{"compound": "PbS2Zn", "space_group": "P4mm", "system": "at 4 gigapascals", "method": "LAK", "theoretical band gap [eV]": 0.0}
{"compound": "germanium", "space_group": "Ia-3", "system": "at 2 gigapascals", "method": "PBEsol", "length of lattice vector a [Å]": 6.883, "ρ [g/cm³]": 5.917, "average nearest-neighbour interatomic distance [Å]": 2.448, "minimum first-shell distance around Ge [Å]": 2.448, "largest Ge–ligand distance in the first coordination shell [Å]": 2.472, "ΔV/V_0 [%]": -2.830, "experiment": "Ge (Ia-3) at ambient pressure: a = 6.932 Å; Ge (δ, cubic, Ia-3): density 5846 kg/m³, or 5.846 g/cm³ (metastable, decompressed from high pressure)"}